Calculated properties

compound & space group & system & functional & remark & result & observed \\
\hline
Ti$_2$CoIr$_3$ & R$\bar{3}$m, rhombohedral & - & r²SCAN & - & density of states within about 0.2 eV of the Fermi level 1.262 states/eV per atom; shear modulus (Hill average) 121.4 GPa; Young's modulus (Hill average) 315.3 GPa; elastic constant C11 462.3 GPa; elastic constant C12 194.6 GPa; elastic constant C13 149.1 GPa & - \\
Cu$_2$Al & P$\bar{3}$m1, trigonal & - & r²SCAN & - & density of states within about 0.2 eV of the Fermi level 0.214 states/eV per atom & - \\
Nb$_6$TaZn & I4/mmm, tetragonal & - & PET-OMat-S (machine-learned potential) & - & bulk modulus 154 GPa & - \\
Rh$_3$Cu$_6$InSn$_2$ & C2/m, monoclinic & +1.5% shear strain between [010] and [100] & optB86b-vdW & - & density of states within about 0.4 eV of the Fermi level 0.380 states/eV per atom & - \\
RbH$_2$PO$_3$S & Cm, monoclinic & - & GGA-PBEsol & doubtful & hole mass (harmonic mean over directions) 6.921 m_e & - \\
CoNiAgIr & Pmm2, orthorhombic & +0.5% uniaxial strain along [010] & r²SCAN & - & net moment 0.92 μB per atom & - \\
Cd2Mg2SeTe3 & P3m1 & +4.5% shear strain between [1-100] and [11-20] & HISS+SOC & - & calculated smallest direct gap 2.021 eV & - \\
Ga$_2$BP$_3$ & P3m1, trigonal & -1.2% uniaxial strain along [0001] & r²SCAN & - & volume 17.2 Å³ per atom & - \\
PbSi2CGe2 & P3m1 & +1% biaxial strain in the (11-20) plane & PET-OMat-S (machine-learned potential) & without LO-TO splitting & top optical phonon 696 cm⁻¹ & - \\
RbCaSbI$_6$ & P312, trigonal & +1.5% biaxial strain in the (0001) plane & r²SCAN+D4 & - & energy relative to the unstrained cell 1.392 meV/atom; mean in-plane stress, positive in tension 0.324 GPa & - \\
Nb$_4$GaSi & I422, tetragonal & - & optB86b-vdW & - & density of states within about 0.2 eV of the Fermi level 0.682 states/eV per atom & - \\
In$_4$AlPAs$_4$ & Imm2, orthorhombic & at 1.5 GPa & GW (G₀W₀@PBE) & - & calculated smallest direct gap 0.941 eV & - \\
Mg$_5$S$_3$Te$_2$ & I$\bar{4}$m2, tetragonal & - & MACE-MPA-0 (machine-learned potential) & - & energy of formation -1.18 eV per atom & - \\
delafossite silver indium oxide & R$\bar{3}$m, rhombohedral & - & PET-OMAD-S (machine-learned potential) & - & bulk modulus 120 GPa & - \\
IrCu$_7$ & Fm$\bar{3}$m, cubic & - & vdW-DF-cx & - & calculated band gap 0.00 eV & - \\
TiIrGeSi & P4mm, tetragonal & - & GGA-PBEsol & - & volume 14.2 Å³ per atom & - \\
dizirconium silicide & I4/mcm, tetragonal & - & GGA-PBEsol & - & density of states within about 0.4 eV of the Fermi level 0.586 states/eV per atom & - \\
TiSe & Pnma & - & GGA-PBEsol & doubtful & electron-phonon coupling constant λ 0.259; electrons' mean free path at 300 K 4.727 nm & - \\
BaGeO3 & R-3 & +1% biaxial strain in the (11-20) plane, other dimensions held & r²SCAN & - & mean distance to the nearest neighbour 2.046 Å; shortest distance from Ba to its first shell of neighbours 2.502 Å; longest distance from Ba to its first shell of neighbours 2.507 Å & - \\
wolframite-type magnesium wolframate & - & - & HSE & - & calculated band gap 4.78 eV & band gap = 4.06 eV (wolframite, monoclinic) \\
CaIrB & P$\bar{6}$m2, hexagonal & - & r²SCAN+rVV10 & - & density of states within about 0.2 eV of the Fermi level 0.333 states/eV per atom; mean Fermi velocity 5.768 10⁵ m/s & - \\
FeCuP & P4/nmm, tetragonal & - & HSE & without LO-TO splitting & top optical phonon 443 cm⁻¹ & - \\
CdZn3S2Se2 & Amm2 & - & WC & - & mean electron mass 0.11 electron masses & - \\
CaAuAg & Imma & on the lattice of CaRhAg & HSE & - & density of states within about 0.2 eV of the Fermi level 0.440 states/eV per atom & - \\